Co<sub>2</sub>Al in P-3m1, trigonal; r2SCAN; density of states within about 0.2 eV of the Fermi level: 0.550 states/eV per atom; spin polarisation near the Fermi level: -36.78 %; largest spin moment on one atom: 2.180 μB
8H-SiC, phosphorus-on-silicon substitution (P<sub>Si</sub>) (site 3 of 4), P doping level: 12.5%; r2SCAN (remark: doubtful); computed widest gap near the Fermi level: 0.908 eV [observed: undoped SiC (8H, P63mc): band gap = 2.86 eV (indirect, exciton gap)]
zinc blende MgSe, (110) facet, d<sub>slab</sub> = 6.3 Å; HSE06@PBE; electron affinity: 3.06 eV
Ca<sub>2</sub>Au<sub>2</sub>Pb in P4/mbm, tetragonal, (100) facet, d<sub>slab</sub> = 11.9 Å; LDA (remark: doubtful: it includes the strain energy of another functional's geometry); surface energy: 0.97 J/m²
YScSi<sub>2</sub>O<sub>7</sub> in C2, monoclinic, neutral silicon vacancy (V<sub>Si</sub>), 33-atom cell, chemical potentials of the pure elements; MACE-MPA-0 (machine-learned potential); formation energy: 12.34 eV
HgTe in F-43m, (110) surface, 6.9 Å film; LDA; computed smallest direct gap: 0.678 eV [observed: bulk HgTe (F-43m): band gap = 0 eV (a semimetal, at an unstated temperature)]
LaYTa<sub>2</sub>O<sub>8</sub> in C2, monoclinic, neutral oxygen vacancy (V<sub>O</sub>) (site 4 of 4), 24-site supercell; LDA; computed widest gap near the Fermi level: 2.800 eV; computed gap between filled and empty levels: 0.974 eV
Mg3AsBi in Pm; PBEsol (remark: doubtful: this method may have relaxed the cell to another structure than the given one); volume: 26.5 Å³ per atom